Calculated properties

| crystal | symmetry | system | theory | remark | result | experiment |
|---|---|---|---|---|---|---|
| HgGaSbTe | R3m | (11-20) surface, 4.4 Å film | HSE06 hybrid DFT | - | calculated smallest direct gap 2.176 eV | - |
| rhombohedral scandium zirconium phosphide (ScZrP2) | R-3m | - | PET-OMAD-S (machine-learned potential) | - | volume 17.9 Å³/atom | - |
| monoclinic potassium hafnium zirconium oxide (K2HfZrO6) | Cm | - | r2SCAN meta-GGA | - | bulk modulus 110 GPa | - |
| MgScHf intermetallic | - | slab model of the (100) surface, around 8 Å in thickness | HSE06 hybrid DFT | - | density of states within about 0.2 eV of the Fermi level 0.795 states/eV per atom | - |
| trigonal InAlPSb | P3m1 | neutral vacant In site, 36-atom supercell, elemental reference states | vdW-DF3-opt1 | doubtful: it includes the strain energy of another functional's geometry | defect formation energy 0.64 eV | - |
| BiMnO3 | Pnma | (100) surface, 8.4 Å film | r2SCAN meta-GGA | - | net moment 0.80 μB/atom | - |
| triclinic La3Au8In3 intermetallic | P-1 | neutral Au antisite on the La site (17-fold site), 28-atom supercell, elemental reference states | PET-OMat-S (machine-learned potential) | - | defect formation energy 3.07 eV | - |
| Mn5Fe2Ni3 | P4/mmm | (110) surface, 4.0 Å film | r2SCAN meta-GGA | - | net moment 2.87 μB/atom | - |
| cubic NbPtCu4 intermetallic | F-43m | substitutional Au impurity at the Cu site, 1 out of 16 | MACE-MPA-0 (machine-learned potential) | - | substitution energy 0.47 eV | - |
| tetragonal MgSc3Fe2 intermetallic | P4/mmm | (101) facet, 11.9 Å slab | HSE12s | doubtful: it includes the strain energy of another functional's geometry | surface energy -1.02 J/m2 | - |
| monoclinic Cu2HgSiSeTe3 | Cm | - | DFT (PBEsol) | - | volume 25.9 Å³/atom | - |
| teepleite (Na2H4BO4Cl) | - | - | SevenNet-l3i5 (machine-learned potential) | - | volume 10.9 Å³/atom | volume 10.64 Å³/atom (diffraction) |
| orthorhombic Ag3PS4 | Pmn21 | substitutional Ta impurity at the Ag site (site 1 of 2), 1 out of 12 | HSE06 hybrid DFT | - | lattice constant a 7.605 Å; lattice constant b 7.218 Å; lattice constant c 6.661 Å; mean distance from the doped site to its 4 nearest neighbours 2.307 Å; change in volume per atom 3.937 % | - |
| L12 TiIr3 | Pm-3m | - | BLYP | - | density of states within about 0.4 eV of the Fermi level 0.744 states/eV per atom | - |
| Sn3S5Se | - | substitutional P impurity at the S site (site 2 of 2) in a sheet, 1 out of 20 | MACE-MPA-0 (machine-learned potential) | - | substitution energy 1.62 eV | - |
| zinc-blende BeSe | F-43m | substitutional Bi impurity at the Se site, 1 out of 27 | r2SCAN meta-GGA | - | lattice constant a 5.188 Å; mean distance from the doped site to its 4 nearest neighbours 2.435 Å; change in volume per atom 1.476 % | - |